DFT results

[DFT (PBE)] SbVN2Cl2, sheet, -1.6% biaxial strain in its plane: theoretical band gap = 0.00 eV
[r2SCAN meta-GGA] HfNbO4 [P21/c] (remark: doubtful: it includes the strain energy of another functional's geometry): E_f = -3.27 eV atom⁻¹
[DFT (PBEsol)] Cs2NiO2 [I4/mmm], -1.6% biaxial strain in the (001) plane: theoretical band gap = 0.98 eV
[r2SCAN meta-GGA] hollandite-type manganese dioxide, spins alternating (001) planes: atomic volume = 11.2 Å3/atom [experiment: MnO2 (I4/m): volume = 11.43 Å³/atom (diffraction)]